Simulation summary

Formula & Space group & Case & Functional & Remark & Highest zone-center phonon [cm⁻¹] & experimental value \\
\hline
ordered HgSe₀.₅Te₀.₅ & P4̄m2 & -4.5% strain along the [001] axis, no transverse cell relaxation & DFT-PBE & without LO-TO splitting & 152 & - \\
fluorite-type AuGa₂ & - & - & DFT-PBEsol & without LO-TO splitting & 154 & - \\
Hf₂N₂Te & P3̄m1 & - & SevenNet-0 (machine-learned potential) & without LO-TO splitting & 502 & - \\
InGaP2 & P3m1 & -2.4% biaxial strain in the (0001) plane & GFN1-xTB (tight binding) & without LO-TO splitting & 354 & unstrained InGaP2 (alloy, F-43m): highest zone-centre phonon = 372 cm⁻¹ (infrared transmission) \\
ordered Sc₀.₅In₀.₅N & P3m1 & - & DFT-PBEsol & without LO-TO splitting & 560 & - \\
Hf₂SnSiO₈ & I4̄m2 & - & DFT-PBE & without LO-TO splitting & 915 & - \\
MgSiNSb & P3m1 & +2% [0001] uniaxial strain & SevenNet-0+D3(BJ) (machine-learned potential) & doubtful: it relaxed to a cell whose proportions differ from the given one's by over 8%; without LO-TO splitting & 819 & - \\
Mg3O2S & P-3m1 & - & SevenNet-0 (machine-learned potential) & without LO-TO splitting & 487 & - \\
rock salt ZrC & Fm3̄m & - & DFT-PBE & without LO-TO splitting & 422 & zone-centre TO phonon = 13 THz (zone-centre optical mode, TO and LO not distinguished) \\
zinc tin oxide (ZnSn₃O₄) & I4mm & - & PBE+D3(BJ) & without LO-TO splitting & 551 & - \\
indium sulfide (InS) & P6̄m2 & - & PBE+D3(BJ) & without LO-TO splitting & 289 & InS (Pnnm): highest zone-centre phonon = 317.6 cm⁻¹ (single crystal, 300 K, Raman scattering) \\
zirconium tungsten oxide (ZrWO₅) & I4mm & - & MACE-MPA-0 (machine-learned potential) & without LO-TO splitting & 907 & - \\
MnFeCo3Pt3 & P4mm & - & PET-OMat-S (machine-learned potential) & without LO-TO splitting & 246 & - \\
Cd4SSeTe2 & Pm & +3% biaxial strain in the (001) plane & PET-OMat-S (machine-learned potential) & without LO-TO splitting & 226 & - \\
HfNb3S8 & I-42m & - & GFN1-xTB (tight binding) & without LO-TO splitting & 301 & - \\
fluorite-type CoSi₂ & Fm3̄m & - & CHGNet 0.3.0 (machine-learned potential) & without LO-TO splitting & 177 & - \\
rock salt AlAs & Fm3̄m & - & optB88-vdW & without LO-TO splitting & 144 & AlAs (zinc blende, F-43m): highest zone-centre phonon = 363 cm⁻¹ (Raman) \\
Co5Cu & P-3m1 & - & MACE-MPA-0 (machine-learned potential) & without LO-TO splitting & 242 & - \\
GaBPSb & R3m & - & DFT-r2SCAN & without LO-TO splitting & 689 & - \\
B2 ScAl & - & - & DFT-r2SCAN & without LO-TO splitting & 295 & - \\
magnesium zinc tin antimonide (MgZnSn₂Sb₄) & I4̄ & - & MACE-MPA-0 (machine-learned potential) & without LO-TO splitting & 257 & - \\
ordered MoS₁.₅Se₀.₅ & P3m1 & - & rVV10 & without LO-TO splitting & 377 & - \\
SrMnSO₂ & P4/mmm & - & PET-OMat-S (machine-learned potential) & not the ground state; without LO-TO splitting & 364 & - \\
NiGeC & F4̄3m & using the NiSiC cell parameters & DFT-PBEsol & without LO-TO splitting & 334 & - \\
intermetallic Li₂CdPb & Fm3̄m & - & DFT-PBEsol & without LO-TO splitting & 293 & - \\
silver potassium vanadium fluoride (Ag₂KVF₆) & Fm3̄m & - & SevenNet-0 (machine-learned potential) & without LO-TO splitting & 527 & - \\
B1 LiCl & - & - & PBE+D4 & without LO-TO splitting & 196 & LiCl (Fm-3m): highest zone-centre phonon = 201 cm⁻¹ (film, far-infrared transmission) \\
CuPt-ordered In₀.₅Ga₀.₅Sb & - & - & DFT (LDA) & without LO-TO splitting & 213 & - \\
KLa2TaO6 & P21/c & - & MACE-MPA-0 (machine-learned potential) & doubtful; without LO-TO splitting & 725 & - \\
indium gallium aluminum phosphide (InGa₄AlP₆) & P3m1 & - & PET-MAD-S 1.6 (machine-learned potential) & without LO-TO splitting & 455 & - \\
ordered W₀.₅Mo₀.₅N & Pmma & - & SevenNet-l3i5 (machine-learned potential) & without LO-TO splitting & 552 & - \\
Cs₂Ge₂Cl₃Br₃ & P4mm & - & PET-OMat-S (machine-learned potential) & without LO-TO splitting & 260 & - \\